Computed values

[r2SCAN] scheelite calcium tungstate, -0.75% biaxial strain in the (001) plane: energy relative to the unstrained cell = 0.868 meV/atom, mean in-plane stress, positive in tension = -1.448 GPa
[MACE-MPA-0 (machine-learned potential)] ordered Sr0.5Ca0.5O [I41/amd, tetragonal]: elastic constant C44 = 64.02 GPa, Poisson's ratio (Hill average) = 0.221, longitudinal speed of sound in a polycrystal = 6.513 km/s, transverse speed of sound in a polycrystal = 3.900 km/s, elastic Debye temperature = 511.3 K
[HSE06] PtBaGe3 [I4mm, tetragonal]: volume = 21.5 Å³/atom; vs expt.: volume = 21.31 Å³/atom (293 K, diffraction)
[WC] Al4Cu2NiCoPt2 [Cm, monoclinic]: density of states within about 0.4 eV of the Fermi level = 0.563 states/eV per atom